First-principles data

K2GaCl5 [I4mm] by BLYP → heat of formation -1.60 eV/atom
CaPdSn [P4/nmm, #129], constrained to the CaNiSn lattice by r²SCAN+rVV10 → density of electronic states g(E) within roughly 0.2 eV on either side of the Fermi level 0.572 states/eV per atom
zinc-blende ZnS [F-43m], +2% uniaxial strain along [001] by DFT-PBEsol (remark: without LO-TO splitting) → highest phonon wavenumber at q = 0 (without LO–TO splitting) 280 1/cm; vs lab value: unstrained ZnS (F-43m): highest zone-centre phonon = 277 cm⁻¹ (Raman scattering at room temperature)
AsIn6P4Sb [Cm, #8] by DFT-PBEsol → theoretical bandgap 0.00 eV
KPSr [F-43m, #216] by GW (G0W0@HSE06) → theoretical bandgap 2.40 eV
ScNi2 [Fd-3m] by AM05 → average volume per atom 13.1 A^3/atom; vs lab value: volume = 13.72 Å³/atom (diffraction)
ordered MgSe0.25Te0.75 [P-4m2, #115] by PET-MAD-S 1.6 (machine-learned potential) → heat of formation -1.17 eV/atom
Al2NP [Pmc21] by DFT-PBEsol → polycrystalline P-wave velocity 8.744 km s⁻¹, polycrystalline shear wave velocity 4.794 km s⁻¹, θ_D from elastic constants 649.2 K